[r²SCAN] rock-salt BaSe (Fm-3m): VRH Poisson's ratio = 0.250, longitudinal wave speed c_L in a polycrystal = 3.754 km/s, aggregate shear-wave velocity V_S = 2.166 km/s, θ_D from the mean sound velocity = 215.5 K
[rev-vdW-DF2] SnSb2S2Te2 (#160), +1.2% (0001) biaxial strain: lattice strain Δd/d_0 of the (0001) planes = -1.322 %
[PBE] Zr3Ge3N8 (#146): direction-averaged hole mass m_h (harmonic mean) = 1.407 m_0
[optB88-vdW] TaNbIr2 (P4/mmm): mean atomic volume = 16.1 Å³ per atom
[PBE] Ta3Te5Se (#8), lattice fixed to that of Ir3Te5Se: mean nearest-neighbour distance = 2.669 angstrom, average nearest-neighbor distance at the 6-coordinate Ta site = 2.731 angstrom
[r²SCAN] LuInSi2O7 (#5): average electron effective mass = 0.46 m_0
[r²SCAN] L12 YAl3 (Pm-3m): density of states within about 0.2 eV of the Fermi energy = 0.280 states/eV per atom, Fermi-surface average of v_F = 8.708 10⁵ m/s, modulus of rigidity (Hill average) = 69.03 GPa, Young's modulus (Voigt–Reuss–Hill average) = 161.4 GPa, elastic stiffness coefficient c11 = 171.1 GPa, elastic stiffness coefficient c12 = 36.29 GPa
[LDA] ordered As2S1.5Te1.5 (#71), lattice fixed to that of Sb4S3Te3 (remark: doubtful: a control may not isolate what it is meant to, or may not be quite as described): density of states within about 0.2 eV of the Fermi energy = 0.557 states/eV per atom
[PBEsol] IrNiCu2 (P4mm): density of states within about 0.2 eV of the Fermi energy = 1.045 states/eV per atom, Fermi-surface average of v_F = 2.785 10⁵ m/s, Drude ħω_p (rms average over x, y and z) = 5.099 eV, basal-plane Drude plasma energy ħω_p = 5.579 eV, ω_p ∥ c = 3.967 eV, direction-averaged resistivity scaling figure of merit (ρ_0λ) = 7.512 10⁻¹⁶ Ω m²
[PBE] C, freestanding sheet, +1% in-plane uniaxial strain perpendicular to the shortest lattice vector: lowest zone-centre optic mode frequency (negative when imaginary) = 866.1 cm-1
[PET-OMat-S (machine-learned potential)] HgZnS2 (P3m1), on the lattice of HgZnSe2: lowest zone-centre optic mode frequency (negative when imaginary) = 43.92 cm-1
[r²SCAN] Mn4Sn2O9F2 (#12): largest on-site spin moment = 3.020 μB
[PBEsol] ordered In0.5Al0.5P0.5As0.5 (#160), -2% (10-10) biaxial strain: strain-induced change in total energy = 8.119 meV atom⁻¹, mean biaxial stress (tension positive) = -2.726 GPa
[GW (G₀W₀@PBE)] 1T-HfS2, -1.5% (0001) biaxial strain: calculated bandgap = 1.68 eV; vs experimental value: unstrained HfS2 (CdI2-type layered hexagonal, P-3m1): band gap = 2.01 eV (single crystal, 300 K, optical absorption)
[PBE+D3] ordered In0.25Al0.75P0.5As0.5 (#160), at a pressure of 2 GPa: mean atomic volume = 22.9 Å³ per atom
[PET-OMat-S+D3(BJ) (machine-learned potential)] AlBN2 (Pmm2), at 1 GPa: mean atomic volume = 11.3 Å³ per atom